Calculated properties

With revPBE, we obtain for ordered Ba0.5Ca0.5F2 (11-20) (R-3m, no. 166) (slab thickness = 10.3 Å) (remark: doubtful) a computed smallest direct gap of 6.174 eV.
With PBE0@PBE, we obtain for the (110) surface of thortveitite-type In2Ge2O7 (C2/m) (5.2 Å film) a computed smallest direct gap of 4.241 eV. Measurements on bulk In2Ge2O7 (C2/m) find a band gap of 4.43 eV.
Calculations on Al2NP (P3m1, no. 156) with HSE06 yield a computed smallest direct gap of 0.222 eV.
Calculations on ordered In0.5Al0.5As (11-20) (P3m1, no. 156) (slab thickness = 8.3 Å) with PBEsol yield a computed smallest direct gap of 1.485 eV.
Calculations on alpha-quartz silica (0001) (P3121, no. 152) (slab thickness = 5.5 Å) with HSE06+D3(BJ) yield a computed smallest direct gap of 5.381 eV. Experimentally, bulk SiO2 (P42/mnm) has an optical gap of 8.75 eV (single crystal, 290 K, optical absorption threshold).
Calculations on rocksalt cesium chloride (001) (Fm-3m, no. 225) (slab thickness = 10.3 Å) with PBE yield a computed smallest direct gap of 4.693 eV. When bulk CsCl (Pm-3m) is measured, the band gap is 8.1 eV.
With PBE0@PBE, we obtain for the (100) surface of BAl2P2As (Imm2) (3.7 Å film) a computed smallest direct gap of 3.508 eV.
With r²SCAN+D3(BJ), we obtain for GaIn2P3 (100) (I-4m2, no. 119) (slab thickness = 4.0 Å) a computed smallest direct gap of 1.815 eV.
With HSE03, we obtain for AlGaNP (11-20) (P3m1, no. 156) (slab thickness = 7.0 Å) a computed smallest direct gap of 1.878 eV.
Calculations on ordered Ge0.5Si0.5O2 (010) (Cmmm, no. 65) (slab thickness = 9.2 Å) with HSE06@PBE yield a computed smallest direct gap of 3.925 eV.
With LDA, we obtain for a sheet of 3R-MoSSe (R3m) (2 layers) a computed smallest direct gap of 1.128 eV.
Calculations on a 2D sheet of BiSbSe3 (R3m, no. 160) (3L) with PBE+D3 yield a computed smallest direct gap of 0.275 eV.
With HSE06@PBE, we obtain for LiNaO8Cl2 (Amm2, no. 38) a computed smallest direct gap of 7.806 eV.
With PBE, we obtain for zincblende Si0.5Ge0.5 (110) (9.8 Å thick hydrogen-passivated film) a computed smallest direct gap of 1.114 eV.
Calculations on a 2D sheet of ordered In0.5Ga0.5Se (R3m, no. 160) (3L) with HSE06 yield a computed smallest direct gap of 1.567 eV.
Calculations on a (11-20) slab of SnMgAs2 (~9 Å thick, indexed on the ordered crystal's axes, outermost As replaced by Bi) with HSE06 yield a computed smallest direct gap of 0.805 eV.